SnGe [C2/m] (at 8 GPa) was studied in r2SCAN+rVV10, where its volume equals 25.4 Å3/atom.
Within r2SCAN, Ba3Lu4O9 [R3] (under biaxial strain of -1.2% in the (10-10) plane) is found to have a volume of 15.9 Å3/atom. Experiment gives unstrained Ba3Lu4O9 (R3) a volume of 16.24 Å³/atom (diffraction).
Within GFN1-xTB (tight binding), ordered InP0.5As0.5 [P3m1] (under biaxial strain of +2.4% in the (0001) plane) is found to have a volume of 28.1 Å3/atom.
Within PBEsol, CoCu4Ni [P4/mmm] is found to have a volume of 11.0 Å3/atom.
Within HISS, CrMo3Ru2 [R-3m] (+1.2% biaxial strain in the (11-20) plane) is found to have a volume of 14.4 Å3/atom.
Within SevenNet-0 (machine-learned potential), HgZn4Te5 [I-4m2] is found to have a volume of 30.9 Å3/atom.
O3W [P4/nmm] (under biaxial strain of -3.6% in the (100) plane) was studied in AM05 (remark: doubtful: the cell's symmetry or starting geometry may have kept it from a lower structure), where its volume equals 13.5 Å3/atom. As measured, unstrained O3W (P4/nmm) has a volume of 13.83 Å³/atom (diffraction).
NiPb2Pt [P-3m1] was studied in LDA, where its volume equals 19.6 Å3/atom.
Within r2SCAN, Ba2S6SnTi [R-3] is found to have a volume of 23.9 Å3/atom.
IrLiTe2 [P-3m1] was studied in HSE06, where its volume equals 21.7 Å3/atom.
Within SCAN, Li5PTe [P4/mmm] is found to have a volume of 17.1 Å3/atom.
Within PET-OMat-S (machine-learned potential), AlSm2Zn [P4/mmm] is found to have a volume of 24.5 Å3/atom.
Within HSEsol+SOC, As2La3Se [C2/m] is found to have a volume of 28.3 Å3/atom.
Within HSEsol, AlCuSc4Te8 [P-42m] is found to have a volume of 34.0 Å3/atom.
Within r2SCAN, CoInSi [P21/m] (+3% biaxial strain in the (010) plane) is found to have a volume of 15.8 Å3/atom.
Within BEEF-vdW, geikielite (MgO3Ti) [R-3] is found to have a volume of 10.6 Å3/atom. Experiment gives it a volume of 10.26 Å³/atom (diffraction).
Within r2SCAN+SOC, GaSc3Zn2 [P4/mmm] is found to have a volume of 18.5 Å3/atom.
Within PET-OMat-S (machine-learned potential), CuMgPtTi [F-43m] is found to have a volume of 15.3 Å3/atom.
Within vdW-DF-C09, MoCu2 [I4/mmm] is found to have a volume of 12.7 Å3/atom.
WRuAl2 [Ama2] was studied in r2SCAN, where its volume equals 14.5 Å3/atom.
Within CHGNet 0.3.0 (machine-learned potential), Al4CO4 [Cmc21] is found to have a volume of 12.7 Å3/atom. In the lab, it shows a volume of 12.46 Å³/atom (diffraction).
Within SevenNet-0 (machine-learned potential), IrRh2Zn [I-4m2] is found to have a volume of 14.2 Å3/atom.
Within r2SCAN, Cl2CsI2KPd [P2/m] is found to have a volume of 37.8 Å3/atom.
MgTaSb [P4/nmm] was studied in PET-OMAD-S (machine-learned potential), where its volume equals 20.7 Å3/atom.
AsHf [P4/nmm] was studied in WC, where its volume equals 19.2 Å3/atom.
Within r2SCAN, Nb5S6Ta [P-31m] is found to have a volume of 15.5 Å3/atom.
Within PET-OMat-S+D3(BJ) (machine-learned potential), I6Na2Pt [R-3] (uniaxial strain ε = -3% along [11-20]) is found to have a volume of 33.1 Å3/atom.
AsLi2Tl [Fm-3m] was studied in r2SCANh, where its volume equals 18.7 Å3/atom.
AsSbZn [P3m1] was studied in r2SCAN, where its volume equals 21.6 Å3/atom.
Within GFN1-xTB (tight binding), ordered In0.25Al0.75As [P-43m] (uniaxial strain ε = +0.8% along [001]) is found to have a volume of 22.6 Å3/atom.
Within optB86b-vdW, AuNi2Zn [I-4m2] is found to have a volume of 13.0 Å3/atom.
Within rVV10, BaZnAsI [R-3m] is found to have a volume of 33.3 Å3/atom.